DFT results

## ScGaAl2N4 [Pm], -1.6% biaxial strain in the (001) plane
mBJ results
mean electron mass: 0.38 electron masses

## Cu2Sc [#139], (001)-plane biaxial strain: -1.6%
PBE results
volume: 15.1 Å³ per atom

## BaSrZr2Te6 [P-6m2]
HSE06 results
calculated band gap: 0.00 eV

## Mo3WS4Se4 [#156], (0001)-plane biaxial strain: +2%
PBE0@PBE results
calculated band gap: 1.27 eV

## SnGeSiN4 [Pm], -3.6% biaxial strain in the (100) plane
HSE06@PBE results
calculated smallest direct gap: 2.944 eV

## ordered AlSb0.2As0.8 [#160]
PBEsol results
calculated smallest direct gap: 0.710 eV

## AsTaO4 [#65], P = 4.5 GPa
PBEsol results
volume: 11.7 Å³ per atom

## CrP [#194], NiAs-type before relaxation
PBEsol results
bulk modulus: 216 GPa

## ordered Ge0.625Si0.375 [#8], -3% [010] uniaxial strain
PBE results
volume: 22.0 Å³ per atom

## Ti3YN4 [#221]
PET-OMat-S (machine-learned potential) results
shear modulus (Hill average): 141.2 GPa
Young's modulus (Hill average): 351.2 GPa
elastic constant C11: 445.9 GPa
elastic constant C12: 119.7 GPa
elastic constant C44: 128.2 GPa

## VO2 [#139]
r²SCAN results
density: 1.960 g/cm³
mean distance to the nearest neighbour: 1.768 Å
lattice constant a: 9.850 Å
lattice constant c: 5.794 Å
mean distance from the V site to its 4 nearest neighbours: 1.769 Å
experiment: VO2 (P21/c): density = 4.65 g/cm³

## Cd4Zn2SeTe5 [#25], (010)-plane biaxial strain: +2.4%
LDA results
remark: doubtful: the gap is so narrow that the bands may be inverted
hole mass (harmonic mean over directions): 0.089 m_e

## Ni7Ti4Ge6 [#229]
PET-OMat-S (machine-learned potential) results
bulk modulus: 154 GPa

## ZnAu [#221], with the lattice vectors of MnZn
MACE-MPA-0 (machine-learned potential) results
remark: without LO-TO splitting
top optical phonon: 209 cm⁻¹

## SiO2 [#180]
PBEsol results
volume: 13.7 Å³ per atom
experiment: volume = 13.23 Å³/atom (diffraction)

## SnZnO2 [#99]
PBE results
remark: doubtful
mean electron mass: 0.32 electron masses

## HgMn4Dy7Ge12 [#83]
PBE results
lattice constant a: 10.56 Å
lattice constant c: 4.214 Å

## minrecordite ZnCaC2O6
r²SCAN results
mean electron mass: 1.01 electron masses

## Pd2RuNiGe2 [P-6m2]
r²SCAN results
density of states within about 0.2 eV of the Fermi level: 0.524 states/eV per atom

## trigonal Te, (11-20)-plane biaxial strain: -0.75%
PET-MAD-S 1.6+D3(BJ) (machine-learned potential) results
volume: 34.6 Å³ per atom
experiment: unstrained Te (P3121): volume = 33.99 Å³/atom (diffraction)

## NbWCSi [#160]
SevenNet-l3i5 (machine-learned potential) results
elastic constant C44: 86.20 GPa
Poisson's ratio (Hill average): 0.343
longitudinal speed of sound in a polycrystal: 5.314 km/s
transverse speed of sound in a polycrystal: 2.597 km/s
elastic Debye temperature: 363.4 K

## ordered Hf0.75Ti0.25O2 [#47]
SevenNet-0 (machine-learned potential) results
energy relative to the Immm order: 8.291 meV/atom

## Cd2ZnTe3 [P3m1], -2.4% biaxial strain in the (0001) plane
PET-OMat-S (machine-learned potential) results
volume: 33.0 Å³ per atom

## Li2HCl [P4/mbm]
PBE results
mean electron mass: 0.47 electron masses